Calculated properties

Formula & Space group & Case & Functional & Remark & Result & experimental value \\
\hline
InCuGa2Te4 & I-42m & - & r2SCAN & - & DOS within ~0.2 eV of E$_F$ 0.518 states/eV per atom & - \\
BeCd4S5 & R3m & - & PBEsol & - & CBM effective mass 0.15 m₀ & - \\
rhombohedral Ga$_3$Ru$_4$Mg & R$\bar{3}$m, no. 166 & - & PBEsol & - & DOS within ~0.2 eV of E$_F$ 1.011 states/eV per atom & - \\
HfAg & P4/nmm & - & PBEsol & - & elastic Debye temperature θ$_D$ 268.9 K & - \\
hexagonal Ni$_2$YSb & P6$_3$/mmc, no. 194 & - & r2SCAN & - & heat of formation -0.63 eV atom⁻¹ & - \\
orthorhombic elemental selenium (Se) & C222$_1$, no. 20 & under uniaxial strain of -3% in the [010] direction, other dimensions fixed & GW (G₀W₀@r2SCAN) & - & theoretical minimum direct band gap 2.015 eV & unstrained Se (P3221): smallest direct gap = 1.95 eV (at an unstated temperature) \\
tetragonal Cu$_5$PO$_4$Te & P4/nmm, no. 129 & - & MACE-MPA-0 (machine-learned potential) & without LO-TO splitting & highest-frequency Γ mode without LO–TO splitting 929 cm-1 & - \\
Rh2NiSe6 & C2/m & - & HSE06 & - & theoretical VBM–CBM gap 0.00 eV & - \\